{"compound": "Ag2HgSnS2Se2", "space_group": "#42", "method": "HSE12s", "computed E_g^dir [eV]": 0.750}
{"compound": "hcp Sc", "method": "DFT-PBEsol", "atomic volume [A^3/atom]": 23.6, "expt.": "volume = 25.00 Å³/atom (diffraction)"}
{"compound": "Nb4ZnSnC2", "space_group": "P-6m2", "method": "N12", "D(E) averaged from about 0.2 eV below to about 0.2 eV above E_F [states/eV per atom]": 0.494}
{"compound": "NaGeH3", "space_group": "P21/m", "method": "PBEsol+D3(BJ)", "remark": "doubtful: it includes the strain energy of another functional's geometry", "heat of formation [eV/atom]": -0.06}
{"compound": "Pt2S3Se", "space_group": "Pm", "method": "TPSS", "computed energy band gap [eV]": 0.45}
{"compound": "BaSrPb4Te6", "space_group": "#12", "system": "-3.6% uniaxial strain along [010]", "method": "DFT (r2SCAN)", "atomic volume [A^3/atom]": 36.5}
{"compound": "LiLaS2", "space_group": "#166", "method": "DFT (r2SCAN)", "heat of formation [eV/atom]": -2.11}
{"compound": "Fe5Co", "space_group": "P-62m", "method": "EAM (force field)", "highest Gamma-point phonon wavenumber of the calculated cell [1/cm]": 271.4, "mixing energy relative to Co and Fe in the P63/mmc structure [meV atom⁻¹]": -1.898}
{"compound": "Ba2LiO2Br", "space_group": "R-3m", "method": "AM05", "ε_∞ (isotropic average)": 3.354, "long-wavelength refractive index n_∞ averaged over polarisation directions": 1.831, "n_e − n_o": -0.144}
{"compound": "AlFeB2O6", "space_group": "#148", "method": "DFT-PBEsol", "remark": "not the ground state; without LO-TO splitting", "top zone-centre optical mode [1/cm]": 1220}
{"compound": "Cu2In4SbAsTe4", "space_group": "C222", "method": "hybrid DFT (HSE06)", "computed E_g^dir [eV]": 0.600, "reciprocal of the direction-averaged inverse hole effective mass [m0]": 0.129}
{"compound": "NiSi", "space_group": "Pmmn", "method": "PET-OMAD-S (machine-learned potential)", "incompressibility [GPa]": 180, "expt.": "bulk modulus = 162 GPa (powder, 300 K, diamond anvil cell XRD to 44 GPa)"}
{"compound": "K2LiAlH6", "space_group": "#225", "method": "r2SCAN+D3(BJ)-ATM", "ε_s": 8.5}
{"compound": "TaRuIrRh", "space_group": "Pmmm", "method": "DFT-PBEsol", "computed energy band gap [eV]": 0.00}
{"compound": "Cu2HgSiSTe2Se", "space_group": "#8", "method": "DFT-PBEsol", "remark": "doubtful: the gap is so narrow that the bands may be crossed or inverted", "computed E_g^dir [eV]": 0.102}
{"compound": "NaScSSe", "space_group": "#156", "method": "DFT-PBEsol", "remark": "doubtful", "reciprocal of the direction-averaged inverse hole effective mass [m0]": 0.428}